{"compound": "ordered In0.4Al0.6P0.4As0.6", "space_group": "No. 160", "system": "(11-20)-oriented surface, 8.1 Å thick film", "method": "GGA-PBE", "calculated band gap [eV]": 1.27}
{"compound": "tetragonal ZrO2", "experiment": "band gap 5.8 eV (tetragonal)", "method": "LDA", "calculated band gap [eV]": 3.93}
{"compound": "TiGe2O6", "space_group": "No. 5", "method": "PBE0", "calculated band gap [eV]": 6.74}
{"compound": "InTe", "space_group": "No. 194", "experiment": "InTe (P63/mmc): band gap 2.1 eV (film, 1 layer, scanning tunnelling spectroscopy)", "method": "r²SCAN", "calculated band gap [eV]": 0.50}
{"compound": "ordered Cd0.5Zn0.5O", "space_group": "No. 160", "method": "PBE+D3", "remark": "doubtful: so small a gap may close between the k-points", "calculated band gap [eV]": 0.05}
{"compound": "LaCu2In", "system": "(110) film, about 7 Å thick, with Sc for the outermost In", "method": "PW91", "calculated band gap [eV]": 0.00}
{"compound": "LiCuGa2S4", "space_group": "Fmm2", "method": "HSE", "calculated band gap [eV]": 2.40}
{"compound": "CaSi2", "space_group": "No. 70", "experiment": "CaSi2 (Cc type, tetragonal): band gap 0 eV (a metal, no gap)", "method": "GGA-PBEsol", "calculated band gap [eV]": 0.00}
{"compound": "Co4NiCu", "space_group": "No. 8", "method": "rSCAN", "calculated band gap [eV]": 0.00}
{"compound": "TaNbSe8I", "space_group": "No. 97", "method": "GGA-PBE", "calculated band gap [eV]": 0.00}
{"compound": "ordered Sn0.5Ge0.5O2", "space_group": "No. 113", "system": "(100)-oriented surface, 4.6 Å thick film", "method": "r²SCAN", "calculated band gap [eV]": 3.09}
{"compound": "phenacite-type Ge3N4", "system": "(0001)-oriented surface, 6.2 Å thick film", "method": "PBE0@PBE", "calculated band gap [eV]": 2.93}